Computed values

Ru3Cu2Al5 (P2/m)
functional: r2SCAN+rVV10
volume per atom: 13.0 Å3/atom

SrO2 (Immm), at 7.5 GPa
functional: DFT (PBEsol)
volume per atom: 13.9 Å3/atom
experimental value: SrO2 (I4/mmm) at ambient pressure: volume 13.76 Å³/atom (diffraction)

C3GeSi4 (P-43m)
functional: AM05
volume per atom: 12.6 Å3/atom

SrSnO3 (R-3c)
functional: vdW-DF3-opt1
volume per atom: 13.3 Å3/atom
experimental value: SrSnO3 (Pnma): volume 13.07 Å³/atom (diffraction)

MgHgSn2P4 (I-4)
functional: HSE06 hybrid DFT
volume per atom: 25.1 Å3/atom

Nb2Si6W (C222)
functional: r2SCAN meta-GGA
volume per atom: 14.1 Å3/atom

B6TaW2 (R-3m)
functional: HISS
volume per atom: 8.7 Å3/atom

AgAlCuGaTe4 (I-4)
functional: r2SCAN meta-GGA
volume per atom: 29.0 Å3/atom

Ti4ZrV3C4 (R3m)
functional: DFT (PBEsol)
volume per atom: 12.5 Å3/atom

YAu (Cmcm)
functional: r2SCAN meta-GGA
volume per atom: 23.8 Å3/atom
experimental value: YAu (Pm-3m): volume 22.54 Å³/atom (diffraction)

L10 AuCu, -1% strain applied along the [100] axis
functional: rMS-RPBEl
volume per atom: 14.3 Å3/atom
experimental value: unstrained AuCu (P4/mmm): volume 14.39 Å³/atom (diffraction)

GdAuF6 (R-3)
functional: SevenNet-l3i5 (machine-learned potential)
remark: doubtful: it relaxed to a cell whose proportions differ from the given one's by over 8%
volume per atom: 16.5 Å3/atom

V5Ir (Cmmm)
functional: r2SCAN meta-GGA
volume per atom: 13.2 Å3/atom

AgAu2CuIn8 (I4/mmm)
functional: BEEF-vdW
volume per atom: 25.5 Å3/atom

BrCl2Tl (Cm), at p = 3 GPa
functional: r2SCAN+D3(BJ)
volume per atom: 25.9 Å3/atom

AgAuNa2Se2 (P-6m2)
functional: HSE06 hybrid DFT
volume per atom: 23.1 Å3/atom

ordered Cd0.25Hg0.75S (P-43m)
functional: PET-OMat-S (machine-learned potential)
volume per atom: 26.8 Å3/atom

IrPTi (F-43m)
functional: WC
volume per atom: 15.9 Å3/atom

AlGa5N6 (P3m1)
functional: DFT-LDA
volume per atom: 11.0 Å3/atom

Mg2ZnCdS4 (I-4)
functional: SCAN+rVV10
volume per atom: 22.1 Å3/atom

Co2MnPd (P4mm), at p = 3 GPa
functional: AM05
volume per atom: 12.0 Å3/atom

tetragonal thallium indium ditelluride
functional: PET-OMAD-S (machine-learned potential)
volume per atom: 31.5 Å3/atom
experimental value: volume 32.28 Å³/atom (diffraction)

CaSeSrTe (R3m)
functional: PET-OMat-S+D3(BJ) (machine-learned potential)
volume per atom: 30.6 Å3/atom

LaAg2SnGe (I4mm)
functional: PET-OMat-S (machine-learned potential)
volume per atom: 23.1 Å3/atom

Al2Au3 (I4/mmm)
functional: PET-OMAD-S (machine-learned potential)
volume per atom: 16.2 Å3/atom

HKSn (P2_1/m)
functional: HSE06 hybrid DFT
volume per atom: 28.0 Å3/atom

AlN6Sc5 (Pmmm)
functional: PET-OMAD-S (machine-learned potential)
volume per atom: 10.7 Å3/atom

CuRh2Ta (Pmmm)
functional: MACE-MPA-0 (machine-learned potential)
volume per atom: 14.6 Å3/atom

AlHf5 (Cmmm)
functional: PET-MAD-S 1.6 (machine-learned potential)
volume per atom: 21.0 Å3/atom

LiNbO3-type zinc metastannate (R3c), +1.5% strain applied along the [1-100] axis
functional: r2SCAN meta-GGA
volume per atom: 11.3 Å3/atom

zinc-blende mercuric telluride, +1% strain applied along the [111] axis
functional: DFT (PBEsol)
volume per atom: 34.8 Å3/atom
experimental value: unstrained HgTe (F-43m): volume 33.85 Å³/atom (diffraction)

BaBiCs (P4/nmm)
functional: HSE06 hybrid DFT
volume per atom: 55.9 Å3/atom